IrNi5 (space group C2/m), uniaxial strain ∥ [001]: -0.8% by PET-OMat-S (machine-learned potential) => E(ε) − E(0) 0.651 meV per atom, axial stress under uniaxial loading (tensile positive) -2.263 GPa
Ag3Cu2NiSn2 (space group R3m) by LDA (remark: doubtful: it includes the strain energy of another functional's geometry) => formation energy per atom 0.05 eV per atom
TaTi2Se6 (space group C2/m), biaxially strained by -2.4% in the (001) plane by BEEF-vdW => atomic volume 24.0 Å³/atom
C8H5ClN4 (space group P-1) by rVV10 => atomic volume 11.0 Å³/atom [measured: volume = 11.48 Å³/atom (187 K, diffraction)]
CrMoRu6 (space group P-6m2), +3% uniaxial strain along [11-20] by r2SCAN => atomic volume 13.7 Å³/atom
ScVCr2O6 (space group R3) by MS-PBEl (remark: not the ground state) => max. atomic spin moment m_s 2.910 μ_B
Sn2Cu5S7 (space group C2), -1.2% biaxial strain in the (100) plane by PBEsol => computed energy band gap 0.00 eV [measured: Sn2Cu5S7 (C2): optical gap = 1.45 eV (film, 298 K, slight Cu2-xS impurity, Tauc plot)]
Ag3PSe4 (space group Pmn21) by PBEsol => atomic volume 23.3 Å³/atom
gupeiite (triiron silicide) by PBEsol => net magnetization 1.18 μB per atom [measured: saturation moment per atom = 1.2 μB (saturation magnetization)]
Sc3S (space group Cmcm), uniaxial strain ∥ [010]: -1.5% by PBEsol => atomic volume 19.1 Å³/atom
Cd3HgS4 (space group Pmm2) by r²SCANh => computed E_g^dir 1.586 eV
Gd3SnO (space group Pm-3m) by LDA => average DOS within approximately ±0.2 eV of the Fermi level 1.548 states/eV per atom, spin polarisation in the vicinity of the Fermi level -49.86 %, max. atomic spin moment m_s 6.847 μ_B
KNa2Pb2Cl8 (space group P-1) by SOGGA (remark: doubtful: it includes the strain energy of another functional's geometry) => formation energy per atom -1.32 eV per atom
Hf3Ni4 (space group I4/mmm) by MACE-MPA-0 (machine-learned potential) => frequency of the lowest Γ-point optical mode (negative values denote imaginary frequencies) 56.53 cm⁻¹
C52H46S4 (space group P-1) by LDA (remark: doubtful) => hole effective mass m_h* harmonically averaged over directions 5.517 m0
CaAg6Ga2 (space group P4/mmm) by HSE06 => formation energy per atom -0.15 eV per atom
Ti2Te (space group P63/mmc) by HSE06 => average DOS within approximately ±0.2 eV of the Fermi level 0.483 states/eV per atom, G_VRH 61.17 GPa, E_VRH 154.4 GPa, single-crystal elastic constant C11 155.1 GPa, single-crystal elastic constant C12 66.77 GPa, single-crystal elastic constant C13 78.50 GPa
NiIr2Se4 (space group C2/m) by LDA (remark: doubtful: it includes the strain energy of another functional's geometry) => formation energy per atom -0.20 eV per atom
Ga6Al2P5Sb3 (space group R3m) by vdW-DF-cx => computed energy band gap 0.00 eV
MoCu3S4 (space group P-43m) by PET-OMat-S (machine-learned potential) (remark: without LO-TO splitting) => maximum zone-center phonon frequency (no LO-TO splitting) 385 cm⁻¹
BaSmGe2 (space group Cmcm) by PET-OMat-S (machine-learned potential) => G_VRH 27.01 GPa, E_VRH 66.75 GPa, Voigt-Reuss-Hill Poisson ratio ν_VRH 0.235, longitudinal sound velocity v_l (polycrystalline) 3.553 km/s, polycrystalline shear wave velocity 2.090 km/s, θ_D from the mean sound velocity 224.3 K
Fe6CSi2 (space group P-62m), FM spin arrangement by r2SCAN => average DOS within approximately ±0.2 eV of the Fermi level 0.368 states/eV per atom, spin polarisation in the vicinity of the Fermi level -60.87 %, max. atomic spin moment m_s 2.424 μ_B
Pb2RuTaO6 (space group P4/mmm), under an applied pressure of 15 GPa by SevenNet-0 (machine-learned potential) => atomic volume 12.4 Å³/atom
V2MoSn (space group Ama2) by r2SCAN (remark: doubtful: the average over energy may be far from the value at the Fermi level itself, and can even change the other way) => average DOS within approximately ±0.2 eV of the Fermi level 0.508 states/eV per atom
Cs4Cu2PBi (space group Amm2) by LDA => hole effective mass m_h* harmonically averaged over directions 0.889 m0
WMn2Ni (space group P4/mmm) by PBEsol => computed energy band gap 0.00 eV
Sc4TiTe3 (space group Pm-3m) by PBEsol => formation energy per atom -0.49 eV per atom
Ba2Zn3 (space group R-3m) by MACE-MPA-0 (machine-learned potential) => atomic volume 34.3 Å³/atom
Sn2SeTe, sheet by LDA => ionization energy 4.25 eV
CaAs2O4 (space group I4/mmm) by SevenNet-0 (machine-learned potential) => frequency of the lowest Γ-point optical mode (negative values denote imaginary frequencies) -412.0 cm⁻¹
PtAg15 (space group P-6m2) by GFN1-xTB (tight binding) => frequency of the lowest Γ-point optical mode (negative values denote imaginary frequencies) 43.69 cm⁻¹
MoPt5 (space group P4/mmm) by MS1 => atomic volume 14.8 Å³/atom